Computed values

triclinic C25H20BrNO3 (P1), under 1.5 GPa by LDA → calculated bandgap energy 2.80 eV
trigonal MgCd7S4Se4 (P3m1) by HSE06 → calculated bandgap energy 1.74 eV
trigonal Ni3AuSn2 (P3m1) by HSE06 → calculated bandgap energy 0.00 eV
orthorhombic indium(III) telluride (In2Te3) (Imm2) by HSE06+D3(BJ) → calculated bandgap energy 0.93 eV [observed: In2Te3 (α, F-43m): band gap = 1.2 eV (0 K)]
orthorhombic Sr3Au6Zn3AlGa2 (F222), -1.5% equibiaxial strain in (010), other strain components zero by PBEsol → calculated bandgap energy 0.00 eV
tetragonal Ta2Ag9Ni (I4/mmm), I4/mmm-type order, 56% pairs of dissimilar atoms by EV93 → calculated bandgap energy 0.00 eV
tetragonal Gd2Cu2S5 (P4_2/m) by HSE06 → calculated bandgap energy 0.00 eV
orthorhombic InGaS3 (Cmc2_1), under uniaxial strain of -1% in the [001] direction by LDA → calculated bandgap energy 1.64 eV [observed: unstrained InGaS3 (P61): band gap = 2.73 eV (imaging spectroscopic ellipsometry)]
tetragonal NaV2S2O (P4/mmm) by PBEsol+DMFT → calculated bandgap energy 0.00 eV
In2B3N5 (I-4m2), at 2 GPa by HSE06 → calculated bandgap energy 1.72 eV
trigonal NbSnS2Se2 (P-3m1) by rev-vdW-DF2+SOC → calculated bandgap energy 0.00 eV
PdSn3 (Cmce), +3% biaxial strain in the (100) plane, other dimensions held by r2SCAN → calculated bandgap energy 0.00 eV
rhombohedral Na4ZnP2 (R-3m) by HSE12 → calculated bandgap energy 1.82 eV
HfZrSi4C6 (Cm), +2% biaxial strain in the (001) plane by GW (G₀W₀@r²SCAN) → calculated bandgap energy 1.04 eV
monoclinic HfZrGe2O8 (C2/m) by WC → calculated bandgap energy 1.43 eV
rhombohedral Sc3VRu4 (R-3m) by rSCAN → calculated bandgap energy 0.00 eV
CrIr4 (I4/m) by MS0 → calculated bandgap energy 0.00 eV
rhombohedral Al5P2As2Sb (R3m) by rSCAN → calculated bandgap energy 0.58 eV
tetragonal Cs3Cu2Cl3IBr (I-4m2) by B1WC → calculated bandgap energy 2.16 eV
cubic cesium silver bismuth bromide (Cs2AgBiBr6) (Fm-3m) by HSE06@PBE → calculated bandgap energy 2.05 eV [observed: band gap = 2.19 eV (double perovskite)]
K9NTe3 (Pm-3m) by HSE06 → calculated bandgap energy 0.86 eV
L12 ScIr3 (Pm-3m), at 2 GPa by SCAN → calculated bandgap energy 0.00 eV
rhombohedral boron nitride, shear strain of +3% between the [1-100] and [11-20] directions by AK13 → calculated bandgap energy 5.20 eV [observed: unstrained BN (3-layer polytype, R3m): optical gap = 5.95 eV (8 K, micro-photoluminescence)]
TiPd7 (Fm-3m), at 3 GPa by PBEsol → calculated bandgap energy 0.00 eV